DFT results

Crystal & Space group & System & Functional & Remark & Average volume per atom [Å³ per atom] & experiment \\
\hline
SnCd2Zn2Te5 & R3m & - & LDA & - & 32.6 & - \\
intermetallic V8Pd & I4/mmm, no. 139 & - & r2SCAN+SOC & - & 13.4 & - \\
FeCo3Ga4 & P4/mmm & - & r²SCAN & doubtful & 12.0 & - \\
intermetallic ZnLa2 & Cmcm, no. 63 & - & GGA-PBEsol & - & 28.3 & - \\
intermetallic TiNbNi8Ga2 & P-1, no. 2 & - & PET-OMat-S (machine-learned potential) & - & 12.3 & - \\
Ta3TiVN5 & P3m1 & - & r2SCAN+SOC & - & 10.1 & - \\
intermetallic Y2ZnNi3 & R-3m, no. 166 & - & TM & - & 15.7 & - \\
RaAu2Cl6 & Immm & - & HSEsol & - & 27.6 & - \\
Ba6 S1 Se3 Te2 & C2/m, no. 12 & - & PET-OMAD-S+D3(BJ) (machine-learned potential) & - & 35.4 & - \\
magnesium cadmium mercury telluride (Mg2Cd2HgTe5) & R3m, no. 160 & external pressure of 1.5 GPa & LDA & - & 31.9 & - \\
intermetallic AuCu & P-6m2, no. 187 & - & GGA-PBEsol & - & 14.5 & AuCu (P4/mmm): volume = 14.39 Å³/atom (diffraction) \\
wolframite-type ScTaO4 & P2/c & - & r2SCAN+SOC & - & 11.6 & - \\